Calculations on the sodium niobium selenide NaNbSe2 (P63/mmc) with WC yield a calculated VBM–CBM gap of 0.5 eV.
With PBEsol, we obtain for intermetallic TiMn2Ga (Fm-3m) (+2.4% biaxial strain in the (001) plane) (remark: doubtful) a calculated VBM–CBM gap of 0.0 eV.
Calculations on the tantalum tungsten molybdenum carbide Ta2WMo2C5 (P3m1) with r2SCAN yield a calculated VBM–CBM gap of 0.0 eV.
With vdW-DF-cx, we obtain for ordered Ba2Si0.5Ge0.5S2Se2 (Pm) a calculated VBM–CBM gap of 2.2 eV.
Calculations on CaLaMg4 (Immm) with vdW-DF-C09 yield a calculated VBM–CBM gap of 0.0 eV.
When MgMoO4 (C2/m) is measured, the optical gap is 4.97 eV (the energy at which the edge's Urbach tails converge, from 100 to 500 K, by optical absorption, on a single crystal). Calculations on wolframite-type magnesium molybdate (at 6 GPa) with HSE06 yield a calculated VBM–CBM gap of 4.1 eV.
Calculations on intermetallic CuPtSn8 (C222) with LDA yield a calculated VBM–CBM gap of 0.0 eV.
With M08-SO, we obtain for ordered Li3Sb0.75As0.25 (Pm-3m) a calculated VBM–CBM gap of 3.6 eV.
With HSE06, we obtain for intermetallic Mg3Au2Ag (P4/mmm) (on the lattice of Mg3Ir2Ag) a calculated VBM–CBM gap of 0.0 eV.
With M06-SX, we obtain for ordered Sn0.25Si0.75 (R3m) a calculated VBM–CBM gap of 0.5 eV.
Calculations on ordered GaAs0.8Sb0.2 (Cm) with PBEsol0 yield a calculated VBM–CBM gap of 1.5 eV.
Calculations on intermetallic TiAuAl (F-43m) (on the lattice of HfAuAl) with GW (G0W0 from r²SCAN) yield a calculated VBM–CBM gap of 0.8 eV.
With r²SCAN+SOC, we obtain for intermetallic Ti6PdSn2 (P-62m) a calculated VBM–CBM gap of 0.0 eV.
Measurements on BiSI (Pnma) find a band gap of 1.63 eV (band-edge photoluminescence peak at room temperature). With r²SCAN+D3(BJ), we obtain for BiSI (C2/m) a calculated VBM–CBM gap of 1.9 eV.
With PBEsol+D3, we obtain for ordered Cd0.5Hg0.5Se (Cm) (+1.5% biaxial strain in the (001) plane) (remark: doubtful: the gap is so narrow that the bands may be crossed or inverted) a calculated VBM–CBM gap of 0.1 eV.
With rSCAN, we obtain for ordered Rb0.25K0.5Na0.25Br (P2/m) (on the lattice of RbK2NaI4) a calculated VBM–CBM gap of 4.3 eV.
Calculations on Hf2SnS4Se2 (Cm) with HSE06+D3(BJ) yield a calculated VBM–CBM gap of 1.4 eV.
With HSE12s+SOC, we obtain for intermetallic SrYAl4 (F-43m) a calculated VBM–CBM gap of 0.0 eV.
Calculations on ordered SrSe0.8Te0.2 (Immm) (+3.6% uniaxial strain along [001]) with HSE06 yield a calculated VBM–CBM gap of 2.7 eV.
Calculations on Be2Si2P3Sb (C2) with HSE06 yield a calculated VBM–CBM gap of 1.4 eV.
With HSE03, we obtain for intermetallic Ta3Mn (Cmmm) a calculated VBM–CBM gap of 0.0 eV.
Calculations on intermetallic CoNiZn2 (P4/mmm) with SOGGA yield a calculated VBM–CBM gap of 0.0 eV.
In experiments on unstrained WP2 (Cmc21), the band gap is 0 eV (a metal, no gap). With LDA, we obtain for WP2 (C2/m) (-1.5% biaxial strain in the (100) plane) a calculated VBM–CBM gap of 0.0 eV.
Calculations on ordered K1.5Li0.5O (Ibam) with HSE06 yield a calculated VBM–CBM gap of 3.2 eV.